Calculated properties

Within r²SCANh, AcN (P6₃mc) is found to have a volume of 24.9 Å³ per atom.

SrDy₂O₄ (Pnma) was studied in r2SCAN meta-GGA, where its volume equals 14.6 Å³ per atom.

Ba2CuTeO6 (I4/mmm) was studied in HSE06 hybrid DFT, where its volume equals 13.6 Å³ per atom. Experiment gives Ba2CuTeO6 (I4/m) a volume of 13.50 Å³/atom (diffraction).

Within r²SCAN+rVV10, chalcopyrite MgSiAs₂ (without spin polarization) is found to have a volume of 23.1 Å³ per atom.

Within HSE06 hybrid DFT, TiV₃O₉ (Cc) is found to have a volume of 15.5 Å³ per atom.

Within r²SCAN+U, MgV3O8 (C2/m) is found to have a volume of 11.9 Å³ per atom.

Within r2SCAN meta-GGA, Ni2GaO4 (Fd-3m) is found to have a volume of 9.8 Å³ per atom.

Within r²SCAN+U, Mn2SiO4 (Pnma) is found to have a volume of 11.6 Å³ per atom. When Mn2SiO4 (Pnma) is measured, the volume is 11.62 Å³/atom (diffraction).

LaNiSi (I4₁md) was studied in r2SCAN meta-GGA, where its volume equals 20.4 Å³ per atom.

ordered Mg₀.₂₅Zn₀.₇₅S (P-43m) was studied in r²SCAN+rVV10, where its volume equals 20.1 Å³ per atom.

HfGe₂ (Cmcm) was studied in r2SCAN meta-GGA, where its volume equals 17.8 Å³ per atom. Experimentally, it has a volume of 18.03 Å³/atom (diffraction).

Within r2SCAN meta-GGA, Nb₃S₄ (P6₃/m) is found to have a volume of 19.5 Å³ per atom.

BeCdSn₂P₄ (I-4) was studied in r²SCAN+rVV10, where its volume equals 22.3 Å³ per atom.

Within r2SCAN meta-GGA, YSb3S6 (P21/m) is found to have a volume of 25.3 Å³ per atom.

Li₃BP₂O₈ (P-1) was studied in r2SCAN meta-GGA, where its volume equals 10.0 Å³ per atom. Experimentally, it has a volume of 9.97 Å³/atom (293 K, diffraction).

Within r²SCAN+U, Fe₇(AsO₄)₆ (P-1) is found to have a volume of 12.3 Å³ per atom. As measured, Fe7(AsO4)6 (P-1) has a volume of 12.10 Å³/atom (293 K, diffraction).

Within r²SCAN+rVV10, ordered BeTe₀.₇₅Se₀.₂₅ (I-42m) is found to have a volume of 21.0 Å³ per atom.

Ba₂VO₄ (P2₁/c) was studied in r²SCAN+U, where its volume equals 17.3 Å³ per atom.

Within vdW-DF3-opt2, 1T-Nb₂CS₂ is found to have a volume of 15.8 Å³ per atom. In experiments on Nb2CS2 (P-3m1), the volume is 15.82 Å³/atom (diffraction).

Rb3Hg4Bi2 (C2/m) was studied in r²SCAN+rVV10, where its volume equals 36.5 Å³ per atom.

BaPd3P2 (C2/m) was studied in r2SCAN meta-GGA, where its volume equals 18.5 Å³ per atom.

Within r²SCAN+rVV10, wurtzite CdSe (P6₃mc) is found to have a volume of 28.4 Å³ per atom. Experimentally, CdSe (P63mc) has a volume of 28.05 Å³/atom (diffraction).

Within r2SCAN meta-GGA, Au₃PSe₄ (P-3m1) is found to have a volume of 33.7 Å³ per atom.

Within r2SCAN meta-GGA, MnBe₃ (P4/mmm) is found to have a volume of 8.7 Å³ per atom.